crystal & space group & system & method & volume [Å³ per atom] & observed \\
\hline
SnO2 & P63mc & +3% biaxial strain in the (0001) plane & PBE+D3(BJ) & 13.4 & unstrained SnO2 (P42/mnm): volume = 11.97 Å³/atom (diffraction) \\
NbZrO4 & P-4m2 & -1.5% biaxial strain in the (110) plane & PBE & 10.9 & - \\
ordered Hf0.25Zr0.75S2 & P-4m2 & - & MACE-MPA-0 (machine-learned potential) & 20.9 & - \\
ordered Mg0.5Zn0.5S0.5Se0.5 & R3m & - & vdW-DF-cx & 23.3 & - \\
CaO4Zn3 & Amm2 & - & rigid-ion Morse (force field) & 13.3 & - \\
zinc-blende CSn & - & - & r2SCAN & 16.0 & - \\
Ru3Pt & Pm-3m & - & r2SCAN+rVV10 & 13.8 & - \\
CoNi3Si8 & Cmmm & [001] axis strained uniaxially by -3% & GFN1-xTB (tight binding) & 14.6 & - \\
ordered Bi2S1.5Te1.5 & R3m & (001) in-plane biaxial strain of +1.5% & PBE+D3(BJ) & 29.5 & - \\
S10Ta3V & Cm & - & PBE & 25.3 & - \\
ordered LiTa0.5Nb0.5O3 & Fm-3m & at 2.5 gigapascals & r2SCAN & 12.0 & - \\
O3Ti2 & R-3c & - & LDA & 9.9 & volume = 10.53 Å³/atom (diffraction) \\
Hf2Ti7 & Amm2 & [100] axis strained uniaxially by +2% & AM05 & 17.8 & - \\
As4Cs4NiPd & C2/m & - & PBEsol & 31.9 & - \\
As2GaIn2P & P3m1 & [0001] axis strained uniaxially by +1% & PBE & 27.0 & - \\
B2NP & P-6m2 & - & vdW-DF & 13.8 & - \\
fluorite CeO2 & - & (111) in-plane biaxial strain of +1% & PBE+D3 & 13.6 & unstrained CeO2 (Fm-3m): volume = 13.20 Å³/atom (diffraction) \\
Al2GeO5 & Pnma & - & rigid-ion Morse (force field) & 10.6 & - \\
ScAlN2 & P3m1 & - & PET-OMat-S (machine-learned potential) & 12.6 & - \\
IrO4Sr2 & I4/mmm & - & PBEsol & 13.7 & IrO4Sr2 (I41/acd): volume = 13.89 Å³/atom (diffraction) \\
ordered InP0.5As0.25Sb0.25 & P-4m2 & at 6 gigapascals & PBE+D4 & 26.3 & - \\
ordered Zr0.5Ti0.5S2 & P-3m1 & (0001) in-plane biaxial strain of +1% & PBE+D3(BJ) & 20.2 & - \\
hcp Hf & P63/mmc & - & r2SCAN & 22.2 & volume = 22.35 Å³/atom (diffraction) \\
AlMo6Ti & Pm-3 & [111] axis strained uniaxially by -3% & PBE & 15.5 & - \\